Calculated properties

formula, symmetry, system, functional, remark, result, experiment
Ga₂BeSiN₄, I4̄2m, -, DFT (LDA), -, direction-averaged hole mass m_h (harmonic mean) 0.553 m_0, -
Ba2FeF6, I4/mmm, no spin, vdW-DF-cx, -, computed band gap 0.00 eV, -
Ni₃Fe₂Ge, P3̄m1, external pressure of 4.5 GPa, DFT-r2SCAN, -, magnetic moment 1.11 μ_B/atom, -
ZnNi₈, I4/mmm, -, DFT-PBEsol, -, transverse acoustic velocity v_T in polycrystalline form 3.226 km/s; elastic-constant Debye temperature T_D 488.8 K, -
SnCuSb, F4̄3m, -, DFT (LDA), -, longitudinal sound velocity v_l (polycrystalline) 3.612 km/s; transverse acoustic velocity v_T in polycrystalline form 1.413 km/s; elastic-constant Debye temperature T_D 170.8 K, -
PtMoW₂, R3̄m, -, DFT-HSE06, -, computed band gap 0.00 eV, -
Co3IrNi2, P2/m, -, DFT-PBEsol, without LO-TO splitting, ω_max(Γ) 291 cm^-1, -
Bi₂Sr₂O₂Se₃, C2/m, -, DFT-PBEsol, -, volume per atom 24.0 Å³/atom, "Bi2Sr2O2Se3 (P21/c): volume 24.33 Å³/atom (295 K, diffraction)"
ordered In₀.₂₅Al₀.₇₅Sb₀.₅As₀.₅, R3m, ε_biax = -0.75% in the (0001) plane, DFT-HSE06, -, computed E_g (direct) 0.365 eV; total energy per atom referenced to zero strain 1.281 meV atom⁻¹; half-trace of the in-plane stress tensor (compression negative) -0.992 GPa, -
BiCo₂MgO₆, R3, -, OFR2, -, DOS within ~0.2 eV of E_F 0.389 states/eV per atom, -
YbPd2Pt, P4/mmm, +1.6% biaxial strain in the (001) plane, SevenNet-0 (machine-learned potential), -, volume per atom 17.2 Å³/atom, -
Al₄GaN₂P₃, I4̄m2, -, TM, -, volume per atom 15.6 Å³/atom, -
PbFe₅, P4/mmm, -, DFT-r2SCAN, -, DOS within ~0.2 eV of E_F 0.765 states/eV per atom; spin polarisation near the Fermi level -59.58 %; G_H 29.59 GPa; Young's modulus (Voigt–Reuss–Hill average) 80.50 GPa; single-crystal elastic constant C11 162.3 GPa; single-crystal elastic constant C12 103.3 GPa, -
ordered Hf₀.₂₅Zr₀.₂₅Ti₁.₅Mn, I4/mmm, -, DFT-PBEsol, "doubtful: the average over energy may be far from the value at the Fermi level itself, and can even change the other way", DOS within ~0.4 eV of E_F 1.225 states/eV per atom, -
Ni₅PtFeMn, Amm2, +3% [100] uniaxial strain, DFT-HSE06, -, magnetic moment 1.44 μ_B/atom, -
NbAlSc₂O₇, Cm, -, DFT-PBEsol, -, volume per atom 13.0 Å³/atom, -
ordered HgS₀.₂₅Te₀.₇₅, P4̄3m, -, DFT-r2SCAN, -, computed band gap 0.00 eV, -
SnAl₂SrO₆, R32, -, optB88-vdW, -, average electron effective mass 0.28 m_0, -
Sb₂S₂Se, R3̄m, -, rev-vdW-DF2, -, computed band gap 0.30 eV, "Sb2S2Se (alloy, Pnma): band gap 1.42 eV (film, optical transmission)"
Cd3Lu4Ga, P4/mmm, -, DFT-PBEsol, -, ΔH_f -0.37 eV atom⁻¹, -
BiSn₂SbSe₂S₃, Cm, -, DFT-PBEsol, -, volume per atom 26.2 Å³/atom, -
MnCd₄S₄Se, I4̄, ferromagnetic, DFT-PBEsol, -, direction-averaged hole mass m_h (harmonic mean) 0.199 m_0; G_H 16.77 GPa; Young's modulus (Voigt–Reuss–Hill average) 46.08 GPa; single-crystal elastic constant C11 79.60 GPa; single-crystal elastic constant C12 49.36 GPa; single-crystal elastic constant C13 54.57 GPa, -
BiSb₃As₄Se₄, Cm, -, vdW-DF2, -, volume per atom 31.7 Å³/atom, -
ordered Ba₀.₂₅Sr₀.₇₅PtTe, C2/m, -, DFT-r2SCAN, -, ΔH_f -1.25 eV atom⁻¹, -
PtIrGe₂Si₂, R3̄m, "under biaxial strain of +2.4% in the (0001) plane, other dimensions fixed", DFT-r2SCAN, doubtful, total energy per atom referenced to zero strain 19.45 meV atom⁻¹, -
Pd₅MnCo₆Fe₄, P1̄, -, DFT-HSE06, -, magnetic moment 1.86 μ_B/atom, -
AlB2-type ZrB₂, P6/mmm, -3% [11̄00] uniaxial strain, HSEsol, -, DOS within ~0.2 eV of E_F 0.077 states/eV per atom; total energy per atom referenced to zero strain 17.86 meV atom⁻¹; stress along the uniaxial loading direction (positive for tension) -19.36 GPa, -
Au₃AgNi₈, P6̄m2, -, DFT-r2SCAN, -, a 4.260 angstrom; unit-cell parameter c 10.09 angstrom; crystallographic density D_x 12.23 g/cm³; mean distance to the closest neighbouring atom 2.476 angstrom, -
Ir₃UB₂, P6/mmm, +1.5% [0001] uniaxial strain, DFT-HSE06, -, volume per atom 13.5 Å³/atom, unstrained Ir3UB2 (P6/mmm): volume 13.24 Å³/atom (diffraction)
SnH₃Cl, Cmc2₁, -, r2SCAN+D3(BJ), -, direction-averaged hole mass m_h (harmonic mean) 1.593 m_0, -
NiPtFe₃V, Pmm2, external pressure of 2.5 GPa, DFT-r2SCAN, doubtful, DOS within ~0.2 eV of E_F 0.702 states/eV per atom; spin polarisation near the Fermi level -47.28 %; largest local spin magnetic moment μ_spin 2.947 Bohr magnetons, -
ordered Mg₀.₄Hg₀.₆S₀.₈Se₀.₂, I4̄m2, -, DFT-r2SCAN, -, G_H 16.51 GPa; Young's modulus (Voigt–Reuss–Hill average) 44.94 GPa; single-crystal elastic constant C11 82.26 GPa; single-crystal elastic constant C12 31.46 GPa; single-crystal elastic constant C13 48.13 GPa, -